Crystal & Space group & Case & Theory & Remark & Result & measured \\
\hline
In4As3S & I-42m & - & r2SCAN+rVV10 & - & theoretical band gap E_g 0.00 eV & - \\
rhombohedral Al4C3 & R-3m & - & PBE0 & - & V/N 11.4 A^3/atom & volume = 11.42 Å³/atom (diffraction) \\
Mg₃SeS₂ & Cc & - & DFT-HSE06 & - & a-axis lattice thermal conductivity at 300 K (BTE, HSE06) 13.79 W m-1 K-1; lattice thermal conductivity κ_b at 300 K from HSE06 BTE calculations 11.67 W m-1 K-1; lattice thermal cond. κ_latt ∥ c (T = 300 K, HSE06, Boltzmann eq.) 13.85 W m-1 K-1; mean free path above which phonons carry half of the heat at 300 K (Boltzmann transport, HSE06) 101.0 nm; isotopically pure mean κ_L at 300 K (HSE06, BTE) 13.58 W m-1 K-1; 4-phonon scattering normalised by total scattering for heat-transporting modes at 300 K (phonon Boltzmann equation, HSE06 hybrid DFT) 8.5 % & - \\
VO & Pmmn & temperature: 300, mass of: O, mass: 51.0 & Boltzmann equation in r2SCAN+U, with O's mass set to 51 & without scattering by spins & directionally averaged κ_L at 300 K from the r2SCAN+U phonon BTE with one element's mass altered 68.81 W m-1 K-1; largest principal value of the r2SCAN+U BTE lattice thermal conductivity tensor at 300 K after mass substitution on one element 82.19 W m-1 K-1; r2SCAN+U BTE phonon thermal conductivity κ_ph in the direction of poorest heat conduction at 300 K, with one element's atomic mass changed 61.30 W m-1 K-1; lattice thermal conductivity anisotropy ratio κ_max/κ_min at 300 K (BTE, r2SCAN+U, one element's mass changed) 1.34; average isotopically pure lattice thermal conductivity at 300 K (BTE, r2SCAN+U, atomic mass of one element modified) 69.41 W m-1 K-1; lattice thermal conductivity along the a axis at 300 K from the Boltzmann transport equation using r²SCAN+U, with the mass of one element altered 82.19 W m-1 K-1 & - \\
SrHfGeO₅ & C2/c & - & PBE0 & - & theoretical smallest direct gap 6.22 eV; theoretical energy gap including spin-orbit interaction 6.21 eV; calculated density 6.18 g/cm3; energy above the convex hull of competing phases -17 meV per atom & - \\
β-SrCN₂ & R3̄m & - & DFT-HSE06 & - & theoretical band gap E_g 4.38 eV & - \\
tetragonal SrBi₄Ti₄O₁₅ & - & - & r2SCAN with independent particles and HSE06's gap, at long wavelengths & - & IPA birefringence Δn(0) in the static limit 0.049; long-wavelength refractive index (IPA) 2.44 & - \\
CuHg₂BS₄ & I4̄ & - & an optimally tuned hybrid with spin-orbit coupling & - & theoretical band gap E_g 1.31 eV & - \\
β-Ga₂Se₃ & - & - & DD-RSH-CAM with spin-orbit coupling & - & theoretical excess of the smallest direct bandgap over the fundamental bandgap at the DD-RSH-CAM level 0.00 eV & - \\
Hf3MoZn2 & P-3m1 & - & DFT-r2SCAN & - & ρ(300 K) for 8 nm × 8 nm wire from r2SCAN 67.9 micro-ohm cm & - \\
SrCaSn & Pnma & - & r2SCAN's bands fitted to HSE06's (with spin-orbit coupling) & - & band-gap energy of the bands employed, from HSE06 with spin-orbit coupling (SOC) 0.64 eV & - \\
half-Heusler ZrPtSn & - & - & DFT-r2SCAN & - & calculated density 10.37 g/cm3; energy above the convex hull of competing phases -267 meV per atom; E_coh 6.03 eV per atom & - \\
ZrW₇ & Im3̄m & - & Ziman's formula (on r2SCAN's electron-phonon coupling, with PBEsol's spin-orbit correction) & - & temperature coefficient of the phonon-limited resistivity at 300 K (r2SCAN, with any spin-orbit correction) 0.369 % per K & - \\
Sr₄CaO₅ & I4/m & wavelength: 266, thickness: 2000, diameter: 50, bias: 3, gap: HSE06, bands: semilocal & a photodiode's simulation (drift-diffusion, with HSE06's gap and AMSET on r2SCAN's bands) & for evenly absorbed light, since the calculation absorbs none & bandwidth (BW) as a photodiode 0.70 GHz; saturation current density J_sat 293.5 A/cm² & - \\
Ho₂Co₃Ga₅ & Ibam & - & DFT-r2SCAN & - & calculated density 8.90 g/cm3; energy above the convex hull of competing phases 27 meV per atom; DOS at E_F 0.37 per eV per atom & - \\
wolframite InTaO₄ & - & start: r²SCAN & G₀W₀@r2SCAN & - & lowest direct E_g^QP (G0W0 from r2SCAN) 5.91 eV; ΔE_g (direct minus fundamental, G0W0 from r²SCAN) 0.21 eV & - \\
La₃Sn₇ & Cmmm & - & DFT-r2SCAN & - & calculated density 7.18 g/cm3; energy above the convex hull of competing phases 1 meV per atom; E_coh 4.13 eV per atom; DOS at E_F 0.45 per eV per atom & - \\
CaAl₂O₄ & P6₃22 & - & DFT-HSE06 & - & V/N 13.3 A^3/atom & CaAl2O4 (P21/c): volume = 12.73 Å³/atom (diffraction) \\
LaAs₂ & P2₁/c & start: HSE06 & G₀W₀@HSE06 & - & min. E_g^dir (G0W0, HSE06 start) 1.40 eV; smallest vertical gap relative to the band gap E_g, both from HSE06-based G₀W₀ 0.83 eV & - \\
Ca₄Mg₃H₁₄ & P6̄2m & - & DFT-r2SCAN & - & ε_elec from r2SCAN 4.02 & - \\
CaMn₂Bi₂ & P3̄m1 & - & DFT-r2SCAN & - & κ-weighted median phonon MFP (r2SCAN, BTE, 300 K) 32.3 nm; four-phonon contribution to the total scattering rate of heat-carrying phonons at 300 K (BTE, r2SCAN) 17.4 % & - \\
Sn₂SiTe₆ & C2/c & temperature: 600, bands: hse06, carriers: holes, doping: 19 & strained cells' stresses (r2SCAN+rVV10) & - & longitudinal elastic stiffness given to AMSET 29 GPa & - \\
Ho₃Pd₄Ge₄ & Immm & - & DFT-r2SCAN & - & V/N 18.4 A^3/atom & volume = 17.97 Å³/atom (diffraction) \\
Y₃Zr₂N₄ & C2/m & - & r2SCAN, from the optical spectrum & - & plasma frequency ω_p of the free electrons 2.74 eV & - \\